Simulation summary

* Ti3VO6 (Pm): HSE06 hybrid DFT largest on-site spin moment 1.781 μB
* MoVPt2Se8 (P2, No. 3), freestanding sheet, number of layers: 2: HSE06 hybrid DFT largest on-site spin moment 1.077 μB
* Tl2ReCl2Br4 (C2/m), (110) surface, 23.0 Å film: r2SCAN meta-GGA (remark: not the ground state) largest on-site spin moment 2.038 μB
* PuSe (Pm-3m): HSE06 hybrid DFT largest on-site spin moment 5.382 μB
* La2CoRhO6 (11-20) surface (R-3, No. 148), 5.6 Å thick film: HISS largest on-site spin moment 1.845 μB
* CoSb2O3Br2, sheet: PBEsol+U (remark: not the ground state) largest on-site spin moment 2.685 μB
* CaAl2O4 (P21/m), Nb substituting for Al (site 2 of 2), 1 in 8: r2SCAN meta-GGA (remark: doubtful: differences from other cells or methods may come from unequal k-meshes, smearings or other settings) largest on-site spin moment 0.968 μB
* SrAgCrTe3 (010) surface (P21/m, No. 11), 4.2 Å thick film: r2SCAN+rVV10 largest on-site spin moment 3.417 μB
* Na2CoF2Cl2 (C2/m): DFT (PBEsol) largest on-site spin moment 2.537 μB
* MgCo5Ga4 (101) surface (P4/mmm, No. 123), 11.2 Å thick film: GAM largest on-site spin moment 1.796 μB
* scheelite zirconium orthogermanate, rhenium replacing germanium, 1/8 substitution: r2SCAN meta-GGA (remark: doubtful: two programs disagree under PBEsol) largest on-site spin moment 0.505 μB
* MnSe (P63/mmc), (11-20) surface, 5.6 Å film: HSE06 hybrid DFT (remark: not the ground state) largest on-site spin moment 4.391 μB
* orthorhombic dibarium silicate (Pnma, No. 62), scandium replacing barium (20-fold site), 1/8 substitution: r2SCAN meta-GGA (remark: doubtful: two programs disagree under PBEsol) largest on-site spin moment 0.537 μB
* monoclinic TbHO2: GAM largest on-site spin moment 5.722 μB [experimental value: ordered moment = 8.02 μB (for Tb, at 4.2 K, by neutron diffraction, on a powder)]
* fluorite plutonia: PBEsol+U largest on-site spin moment 4.350 μB
* LiFePb2O6, (010) film, about 8 Å thick (on the ordered crystal's own axes): HSE06 hybrid DFT (remark: not the ground state) largest on-site spin moment 3.466 μB